Calculated properties

Within r2SCAN, a sheet of VTe2 is found to have a magnetic moment per atom of 0.46 μB/atom. ErBaPI2 [P-6m2, #187] (pressure: 6 GPa) was studied in rVV10, where its magnetic moment per atom equals 0.57 μB/atom. Within PBE, Co3Pd2BiAs [Fd-3m] is found to have a magnetic moment per atom of 0.38 μB/atom. Eu2GaAl3 [R-3m] (-2.25% biaxial strain in the (0001) plane) was studied in PBE, where its magnetic moment per atom equals 2.32 μB/atom. TaTi2NbO8 [Pmmm] was studied in LDA, where its magnetic moment per atom equals 0.00 μB/atom. Within PBE+D2, a sheet of MnTiCl6 is found to have a magnetic moment per atom of 0.62 μB/atom. Cu2V2O7 [C2/m] was studied in PBE+U, where its magnetic moment per atom equals 0.00 μB/atom. Within SCAN, RhCo2Ag [P3m1, #156] is found to have a magnetic moment per atom of 1.05 μB/atom. Within PW91, MnZnAl4Te8 [C2, #5] is found to have a magnetic moment per atom of 0.36 μB/atom. Within PW91, Fe3Ge [Pm-3m, #221] is found to have a magnetic moment per atom of 1.57 μB/atom. In experiments on it, the saturation moment per atom is 1.65 μB (cubic L1_2 (ε1), 0 K). Within PBEsol, Hf4CrCN4 [R3m, #160] (using the Hf4TiCN4 cell parameters) is found to have a magnetic moment per atom of 0.23 μB/atom. Within PBEsol, V6O7F5 [C2] is found to have a magnetic moment per atom of 0.61 μB/atom. Within r2SCAN, Mg8CoNiO10 [P1, #1] is found to have a magnetic moment per atom of 0.05 μB/atom. Within PBE, VTaSe4 [Cmmm, #65] (under uniaxial strain of +0.75% in the [001] direction) is found to have a magnetic moment per atom of 0.29 μB/atom. Within LDA, Fe3Co3S8 [R-3m] (-1.5% biaxial strain in the (0001) plane) is found to have a magnetic moment per atom of 0.25 μB/atom. Within LDA, EuMg2Bi2 [P-3m1] (+2.4% biaxial strain in the (0001) plane, other dimensions held) is found to have a magnetic moment per atom of 1.40 μB/atom. In experiments on unstrained EuMg2Bi2 (trigonal CaAl2Si2-type, P-3m1), the saturation moment per atom is 1.36 μB (single crystal, 2 K, SQUID magnetometry). Co2Ge [Pnma, #62] was studied in SCAN, where its magnetic moment per atom equals 0.54 μB/atom. LiErSe2 [R-3m, #166] (+2.4% equibiaxial strain in (0001), other strain components zero) was studied in PBE, where its magnetic moment per atom equals 0.72 μB/atom. Within r2SCAN, Ba2FeB2O6 [P2_1/c, #14] is found to have a magnetic moment per atom of 0.36 μB/atom. A sheet of CrGaBr6 was studied in LDA, where its magnetic moment per atom equals 0.38 μB/atom. Within rev-vdW-DF2, SbVS4 [P-6m2, #187] (using the SbNbS4 cell parameters) is found to have a magnetic moment per atom of 0.13 μB/atom. Within HSE03, a sheet of VMoO5 (+2% uniaxial strain in its plane, at right angles to a shortest lattice vector, other dimensions held) (remark: doubtful) is found to have a magnetic moment per atom of 0.14 μB/atom. MnFe2 [C2/m, #12] ((001)-plane biaxial strain: +0.75%) was studied in PBEsol, where its magnetic moment per atom equals 0.00 μB/atom. Within optB86b-vdW, Fe2O3 [R-3c, #167] is found to have a magnetic moment per atom of 0.40 μB/atom. In experiments on Fe2O3 (maghemite (γ)), the saturation moment per atom is 0.476 μB (0 K).